Simulation summary

| Compound | Symmetry | Case | Method | Remark | Result | experimental value |
|---|---|---|---|---|---|---|
| aluminium orthovanadate | F-43m | +1% biaxial strain in the (001) plane | DD-RSH-CAM | - | calculated lowest direct bandgap 8.433 eV | - |
| ordered AgInSe₀.₅S₁.₅ | C2 | - | GW (G0W0 from PBE) | - | calculated lowest direct bandgap 1.008 eV | - |
| ordered Hg₀.₂Cd₀.₈S₀.₂Se₀.₈ | Imm2 | - | hybrid DFT (HSE06) | - | calculated lowest direct bandgap 1.234 eV | - |
| ZnGeS3 | R-3 | - | DFT (LDA) | doubtful: it relaxed to a cell whose proportions differ from the given one's by over 8% | calculated lowest direct bandgap 0.915 eV | - |
| ordered Hg₀.₂₅Zn₀.₇₅Se₀.₅Te₀.₅ | P3m1 | -1.5% uniaxial strain along [11-20] | TPSSh | - | calculated lowest direct bandgap 0.350 eV | - |
| InRhF₆ | R-3 | - | r²SCAN0 | - | calculated lowest direct bandgap 5.359 eV | - |
| ordered Cd₀.₅Hg₀.₂₅Mg₀.₂₅Se | Pmm2 | on the lattice of Cd2HgMgS4 | evGW0@r²SCAN | - | calculated lowest direct bandgap 1.856 eV | - |
| zinc metatitanate | Cmc2₁ | +3% uniaxial strain along [010] | OFR2 | - | calculated lowest direct bandgap 2.358 eV | unstrained ZnTiO3 (R-3): band gap = 3.06 eV |
| TaGaSeCl4 | C2 | -3% uniaxial strain along [100] | M05-2X | - | calculated lowest direct bandgap 4.921 eV | - |
| InGaP2 | Cmmm | - | DFT (r2SCAN) | - | calculated lowest direct bandgap 1.392 eV | InGaP2 (alloy, F-43m): band gap = 1.9 eV (295 K) |
| ordered In₀.₂₅Ga₀.₅Al₀.₂₅Sb₀.₅As₀.₅ | Cm | -1% uniaxial strain along [001] | hybrid DFT (HSE06) | - | calculated lowest direct bandgap 0.917 eV; strain energy 0.802 meV atom⁻¹; uniaxial stress (+ tensile, − compressive) -0.939 GPa | - |
| SnSb2Te4 | R-3m | -0.5% uniaxial strain along [1-100] | LC-ωPBE | - | calculated lowest direct bandgap 3.462 eV | - |